Computed values

| Compound | Symmetry | measured | Functional | Remark | Result |
|---|---|---|---|---|---|
| H2S | Pbcm | - | r2SCAN+rVV10 | - | dE_g/dP -312 meV/GPa; calculated V(dE_g/dV) 2.60 eV; calculated a<sub>V</sub> (lowest direct gap) 2.98 eV; bulk modulus −V(∂P/∂V) 8.3 GPa |
| Pt<sub>2</sub>CuAl | P4/mmm, #123 | - | DFT-r2SCAN | - | orbital-resolved DOS at E<sub>F</sub> for Pt 5d (eV⁻¹ per Pt atom) 0.16; orbital-resolved DOS at E<sub>F</sub> for Cu 3d (eV⁻¹ per Cu atom) 0.076; orbital-resolved DOS at E<sub>F</sub> for Al 3p (eV⁻¹ per Al atom) 0.14 |
| C<sub>2</sub>H<sub>6</sub>OS | P2<sub>1</sub>/c, #14 | - | r2SCAN+rVV10 | - | formation energy -0.30 eV/atom |
| BaSr<sub>2</sub>Ga<sub>2</sub>Si<sub>2</sub> | Immm, #71 | - | DFT-r2SCAN | - | number of electrons in occupied 3p states per Si atom 3.6; silicon 3p band centre (filled states only, Fermi level at zero) -1.89 eV |
| Ra<sub>2</sub>ZnPuO<sub>6</sub> | Fm-3m, #225 | - | DFT-r2SCAN | - | mean atomic volume 15.1 A^3/atom |
| CsErZnSe<sub>3</sub> | Cmcm, #63 | optical gap 2.56 eV (for the face normal to the 10.9 Å axis, at an unstated temperature, by optical absorption, on a single crystal) | DFT-HSE06 | 4f levels left out | calculated smallest direct band-gap energy E<sub>g</sub>,dir 3.13 eV |
| Pt<sub>6</sub>ZnGa<sub>8</sub> | R-3, #148 | - | DFT-r2SCAN | - | interband contribution to ε<sub>2</sub> at 0.5 eV 34; interband contribution to ε<sub>2</sub> at 0.75 eV 24; interband contribution to ε<sub>2</sub> at 1 eV 14; interband contribution to ε<sub>2</sub> at 1.25 eV 12; interband contribution to ε<sub>2</sub> at 1.5 eV 9.3; interband contribution to ε<sub>2</sub> at 2 eV 15 |
| NbNiAuAl | P4mm, #99 | - | DFT-r2SCAN | - | average Bader volume per Nb atom 14.7 Å3; average Bader volume per Ni atom 16.5 Å3; average Bader volume per Au atom 21.5 Å3; average Bader volume per Al atom 6.2 Å3 |